compound  space group  case  theory  remark  calculated energy band gap [eV]  lab value
MgHgSe2  P3m1  -  HSE06@PBE  -  1.17  -
chalcopyrite CuInSe2  -  -  HSE06  -  0.77  band gap = 1.04 eV (chalcopyrite, single crystal, 300 K, spectroscopic ellipsometry)
Ba2YNbO6  Fm-3m, #225  under +3.6% shear between [110] and [001]  HSE06@PBE  -  4.77  unstrained Ba2YNbO6 (Fm-3m): band gap = 3.8 eV (powder, diffuse reflectance)
ordered Ga0.125Al0.875As  P-4m2, #115  ε_biax = +3% in the (001) plane  HSE06  -  1.79  -
zinc-blende AlP  -  under uniaxial strain of -4.5% in the [110] direction, other dimensions fixed  HSEsol  -  1.79  unstrained AlP (zincblende, F-43m): band gap = 2.45 eV (298 K, indirect)
Mo2PtNi  P2/m, #10  -  PBEsol  -  0.00  -
BN  F-43m  +1% biaxial strain in the (001) plane  PBE  -  4.20  unstrained BN (cubic, F-43m): band gap = 6.2 eV (indirect)
ordered Al2Se1.5Te1.5  P2/m, #10  -  PBE+D3(BJ)  -  0.00  -
ReTiMo2Te8  Pmm2  +3.38% shear strain between [100] and [010]  rVV10  -  0.00  -
CsRbZrCl6  F-43m  -  HSE06  -  5.03  -
Heusler CuRh2Sn  -  -  revPBE  -  0.00  -
ordered Zr0.5Ti0.5Br1.5Cl1.5  P31m, #157  ε_biax = -0.5% in the (0001) plane  PBE+D3(BJ)  -  0.00  -
BVCSi  R3m  -  LDA  -  0.00  -
YInAl2N4  Pmm2, #25  -  r2SCAN  -  1.82  -
RhCo3  Cmmm  -0.8% biaxial strain in the (010) plane  PBE  -  0.00  -
NbMoN2  P3m1, #156  under +2.25% shear between [1-100] and [0001]  revTPSS  -  0.00  -
ordered Mg0.5Zn0.5O  P3m1, #156  +3% (0001) biaxial strain, out-of-plane dimension fixed  HSE06@PBE  -  2.94  Mg0.5Zn0.5O (alloy, P63mc): band gap = 4.5 eV (film)
Cu3AgCl4  P-43m, #215  -  PBE+D3(BJ)  -  0.47  -
MgSn2O4  C2/m, #12  -  PBEsol  -  0.56  -
γ′-Ni3Al  -  uniaxial strain ε = +0.8% along [001]  PBEsol  -  0.00  unstrained Ni3Al (Cu3Au type, Pm-3m): band gap = 0 eV (a metal, no gap)
TlGaTe2  -  isolated sheet, uniaxial strain εyy = -0.75%, y in-plane and ⊥ shortest lattice vector  HSE06@PBE  -  1.17  -
RuPdGe  P4/nmm  -  MS2  -  0.00  -
ordered Mo0.5W0.5O3  P4mm, #99  ε_biax = -1.6% in the (001) plane  PBE0@PBE  -  2.34  -
ordered Si0.5Ge0.3Sn0.2  R3m, #160  uniaxial strain ε = +2.4% along [0001]  LDA  doubtful: the gap is so narrow that the bands may be crossed or inverted  0.02  -
PtPdNi2  I4/mmm, #139  -  WC  -  0.00  -
NaMnO2  P-1, #2  -  PBEsol+U  -  2.33  -
SiC  R3m  at 6 GPa  PBE  -  0.00  SiC (hexagonal, c = 1.5117 nm, P63mc) at ambient pressure: band gap = 2.86 eV (300 K)
YGa2AlP4  Pm  -  PBEsol  -  0.85  -
rock-salt CsCl  -  -  GW (G₀W₀@PBE)  -  7.53  CsCl (Pm-3m): band gap = 8.3 eV
Ga2SbAs  Pmm2  +2% biaxial strain in the (001) plane  HSE06+D3(BJ)  doubtful: the step to a band edge, which was taken from another method's bands, may not hold here  0.15  unstrained GaAs0.5Sb0.5 (alloy, F-43m): band gap = 0.81 eV
cinnabar-type HgTe  -  ε_biax = +2% in the (0001) plane  r2SCAN  -  1.18  unstrained HgTe (F-43m): band gap = 0.0 eV (300 K)
rock-salt LiBr  Fm-3m, #225  under +1.8% shear between [001] and [110]  HSE06@PBE  -  5.96  unstrained LiBr (Fm-3m): band gap = 7.9 eV